Computed values

At the rSCAN level, orthorhombic YScN<sub>2</sub> in Pmmn (+0.75% (001) biaxial strain) shows a computed energy band gap of 0.43 eV.
At the HISS level, hexagonal VNbC<sub>2</sub> in P-6m2 shows a computed energy band gap of 0.00 eV.
According to r2SCAN+rVV10, tetragonal RhCo<sub>2</sub>Sn in P4/mmm has a computed energy band gap of 0.00 eV.
At the PBEsol level, rhombohedral ordered Cd<sub>0.25</sub>Zn<sub>0.75</sub>O in R3m (-2.4% (11-20) biaxial strain) (remark: doubtful: the gap is so narrow that the bands may be crossed or inverted) shows a computed energy band gap of 0.10 eV. As measured, Cd0.25Zn0.75O (alloy, P63mc) has a band gap of 2.46 eV (film, near-band-edge luminescence).